DFT results

AsFCl2 (Cm) | DFT (LDA) (remark: doubtful: it relaxed to a cell whose proportions differ from the given one's by over 8%) | cell volume per atom 22.0 Å^3/atom
hexagonal Ba2CoNiSb2 (P-6m2) | MACE-MPA-0 (machine-learned potential) | K0 45 GPa
tetragonal Sc5Ir4Pd (P4/mmm) | optB86b-vdW | calculated band gap Eg 0.00 eV
cubic Li2ZnSn (F-43m) | DFT (r2SCAN) | VRH shear modulus G 32.39 GPa | Hill Young's modulus EH 79.14 GPa | elastic constant C11 69.38 GPa | elastic constant C12 36.40 GPa | elastic constant C44 50.78 GPa | Poisson's ratio (Voigt–Reuss–Hill average) 0.222
cubic Ta3Ni (Pm-3n), same cell size and shape as Ta3Pd | AM05 | electronic density of states near the Fermi level (within about 0.2 eV) 1.023 states/eV per atom | maximum local spin moment 0.000 Bohr magnetons
monoclinic ordered ZnS0.5Se0.5 (Cm), Cm-ordered, unlike-pair fraction 61% | DFT (LDA) | configurational energy relative to the ordered Cm structure containing 44% unlike pairs -3.550 meV/atom
monoclinic Pt3Si (C2/m), (100) in-plane biaxial strain of -1% | DFT (r2SCAN) | maximum first-shell Si–neighbour separation r_max 2.532 Å | lattice strain perpendicular to the (100) planes 1.154 %
orthorhombic ordered Mg0.5Cd0.5Se (Amm2), (100) in-plane biaxial strain of +1% | DFT (r2SCAN) | median photon energy hν for optical transitions 6.024 eV | E(ε) − E(0) 0.468 meV/atom | average in-plane stress (tensile positive) 0.357 GPa
trigonal Li2TeCl6 (P-31m), P-31m-ordered, unlike-pair fraction 33% | rev-vdW-DF2 | configurational energy relative to the ordered P-31m structure containing 67% unlike pairs 333.9 meV/atom
Ba2Y2O5 (C2/m) | DFT (r2SCAN) | formation energy -3.41 eV/atom
hexagonal Pd2Se (P6_3/mmc), same cell size and shape as Pd2Te | hybrid DFT (HSE06) | calculated band gap Eg 0.00 eV; vs measured: unstrained Pd2Se (phase not stated): band gap = 0 eV (a metal, no gap)
orthorhombic Sn3CdO4 (Amm2) | rVV10 | cell volume per atom 18.3 Å^3/atom
trigonal RuIr (P-3m1), (0001) in-plane biaxial strain of -1% | vdW-DF | cell volume per atom 14.5 Å^3/atom
HfMnIr2Co2Ga2 (P-4m2) | DFT (r2SCAN) | electronic density of states near the Fermi level (within about 0.2 eV) 0.226 states/eV per atom | spin polarisation of the electronic states near the Fermi level 48.83 % | maximum local spin moment 3.402 Bohr magnetons | orbital moment of the most magnetic element 0.041 Bohr magnetons
Na2PdNiO4 (P2/m), spins parallel | hybrid DFT (HSE06) | total magnetic moment per atom 0.25 μB per atom
orthorhombic Pt2NiZn (Pmmm), in the ferromagnetic phase | DFT (PBEsol) | total magnetic moment per atom 0.23 μB per atom
γ-gallium monoselenide (R3m), under 3 GPa pressure | DD-r²SCANH | calculated band gap Eg 1.73 eV; vs measured: GaSe (R3m) at ambient pressure: band gap = 2.0 eV
orthorhombic AuIn2 (Pnma) | TM | electronic density of states near the Fermi level (within about 0.4 eV) 0.392 states/eV per atom
trigonal Hf2FeCu3Al2 (P3m1) | PET-OMat-S (machine-learned potential) | K0 132 GPa
galena (lead monosulfide) (Fm-3m), (110) in-plane biaxial strain of +0.5% | GW (G₀W₀@PBE) | calculated lowest direct band-gap energy E_dir 0.781 eV; vs measured: unstrained PbS (rocksalt, Fm-3m): smallest direct gap = 0.41 eV (300 K, direct)
cubic Ta6WSi (Pm-3) | DFT (PBEsol) | Poisson's ratio (Voigt–Reuss–Hill average) 0.320 | aggregate compressional wave velocity VP 4.597 km/s | shear sound speed (polycrystalline) 2.365 km/s | Debye temperature (elastic) 307.4 K
C8H5ClN4 (P-1) | SOGGA (remark: doubtful: it includes the strain energy of another functional's geometry) | formation energy 0.03 eV/atom
triclinic Sr2ScRuO6 (P-1) | DFT (PBEsol) | electronic density of states near the Fermi level (within about 0.2 eV) 0.250 states/eV per atom | spin polarisation of the electronic states near the Fermi level 41.45 % | maximum local spin moment 1.797 Bohr magnetons; vs measured: Sr2ScRuO6 (P21/c): ordered moment = 1.97 μB (for Ru, 3 K, neutron powder diffraction)
L12 TiPt3, uniaxial strain ∥ [110]: -2% | vdW-DF3-opt2 (remark: doubtful) | electronic density of states near the Fermi level (within about 0.2 eV) 0.470 states/eV per atom | Fermi velocity averaged over the Fermi surface 2.418 10⁵ m/s
Ga2GeN (P63/mmc), at 6 GPa | DFT (LDA) | calculated band gap Eg 0.00 eV
monoclinic TiTa2W5 (Pm) | DFT (PBEsol) | formation energy -0.06 eV/atom
rhombohedral Ta3Ru4Zn (R-3m) | hybrid DFT (HSE06) | formation energy -0.62 eV/atom
TiMo2Co (Imm2), spins up-down-up-down | DFT (LDA) | electronic density of states near the Fermi level (within about 0.4 eV) 1.080 states/eV per atom | maximum local spin moment 0.859 Bohr magnetons | ΔE with respect to the parallel-spin start -5.052 meV per Co atom
trigonal CsKNaSb (P-3m1) | DFT (PBEsol) | K0 13 GPa
orthorhombic ordered Cd0.25Hg0.75S (Pmm2) | revPBE0 | calculated band gap Eg 1.55 eV
tetragonal TaTcIrGa (P4_2/mmc) | DFT (PBEsol) | electronic density of states near the Fermi level (within about 0.2 eV) 0.141 states/eV per atom
C (Ia-3) | WC (remark: doubtful: it includes the strain energy of another functional's geometry) | E − E(C2/m) 510.4 meV/atom